Calculated properties

r2SCAN+rVV10 gives Cu2MgGeSe4 (space group I-4) a formation energy of -0.56 eV/atom.
r2SCAN gives NaBiO2 (space group Ibam) a formation energy of -1.37 eV/atom.
r2SCAN gives RbKFe2S4 (space group C2) a formation energy of -1.05 eV/atom.
HSEsol gives Y4Ge2BrCl3 (space group P3m1) a formation energy of -1.62 eV/atom.
r2SCAN predicts that Li5In4 (space group P-3m1) has a formation energy of -0.38 eV/atom.
r2SCAN+rVV10 gives TlPdBr3 (space group Pmma) a formation energy of -0.56 eV/atom.
r2SCAN predicts that Au3Zn (space group Pmmn) has a formation energy of -0.12 eV/atom.
r2SCAN predicts that MoNiSi (space group Imma) has a formation energy of -0.49 eV/atom.
r2SCAN gives KBa2GdS4 (space group I-42m) a formation energy of -2.04 eV/atom.
r2SCAN+rVV10 gives K5Cu3Cl9 (space group I4mm) a formation energy of -1.62 eV/atom.
r2SCAN predicts that ThNF (space group F-43m) has a formation energy of -3.04 eV/atom.
r2SCAN predicts that NaScTe2 (space group P-3m1) has a formation energy of -1.33 eV/atom.
r2SCAN+rVV10 predicts that BiAuBr6 (space group P-1) has a formation energy of -0.44 eV/atom.
r2SCAN predicts that TaNbO4I2 (space group P21/m) has a formation energy of -2.28 eV/atom.
r2SCAN+rVV10 gives ZrI2 (space group Pnma) a formation energy of -1.05 eV/atom. In experiments on ZrI2 (phase not stated), the formation enthalpy is -259 kJ/mol, or -0.895 eV/atom (298 K).
HSEsol predicts that Cs2RbPtAu (space group P3m1) has a formation energy of -0.01 eV/atom.
r2SCAN predicts that TlGa(SO4)2 (space group P321) has a formation energy of -1.53 eV/atom.
r2SCAN gives Mg2Ni3Ga (space group P-3m1) (no spin) a formation energy of -0.23 eV/atom.
r2SCAN gives CrSiTe3 (space group R-3) a formation energy of -0.34 eV/atom.
PBE gives NpAs2 (space group P4/nmm) a formation energy of -0.57 eV/atom.
r2SCAN predicts that BaInGeH (space group P3m1) has a formation energy of -0.57 eV/atom.
PBE gives Ti9Rh7 (space group Pm-3m) a formation energy of -0.68 eV/atom.
r2SCAN+U predicts that KFeO2 (space group Immm) has a formation energy of -1.68 eV/atom. Measurements on KFeO2 (Pbca) find a formation enthalpy of -691 kJ/mol, or -1.79 eV/atom (298 K, thermochemical tables).
r2SCAN predicts that Cs2Mo6O19 (space group Fm-3m) has a formation energy of -2.13 eV/atom.